Calculated properties

When BaMn2O3 in Immm is calculated with r²SCAN+rVV10, the volume is 14 Å³/atom. In experiments on BaMn2O3 (Immm), the volume is 14.23 Å³/atom (diffraction). When BaCa3As2O in I4mm is calculated with DD-r²SCANH with spin-orbit coupling, the excess of the least direct gap over the band gap by DD-r2SCANH is 0.00 eV. When BaZrO3 (barium zirconate) in Imma is calculated with DFT (r2SCAN), the formation energy is -3.6 eV/atom. Experimentally, BaZrO3 (Pm-3m) has a formation enthalpy of -1779.4 kJ/mol. We ran r²SCAN+rVV10 on LiNiF3 in P1 and found that its density is 4.10 g/cm³, its energy above competing phases is 22 meV/atom and its cohesive energy is 4.46 eV/atom. When VO (vanadium monoxide) in P6_3/mmc is calculated with r²SCAN+U+rVV10, the density is 5.63 g/cm³. Measurements on VO (Fm-3m) find a density of 5.76 g/cm³ (288 to 298 K). We ran DD-r²SCANH with spin-orbit coupling on CdSnSBr2 in Cmcm and found that its excess of the least direct gap over the band gap by DD-r2SCANH is 0.10 eV. When CaNpF6 in P2_1/m is calculated with DFT (r2SCAN), the largest atomic moment is 2.60 μB, the magnetisation is 0.00 T and the lead of parallel spins over the best other order is -1 meV per magnetic atom. When SmSbO4 (samarium orthoantimonate) in P2/c is calculated with DFT (r2SCAN), the shear modulus is 76.1 GPa and the Young's modulus is 194 GPa.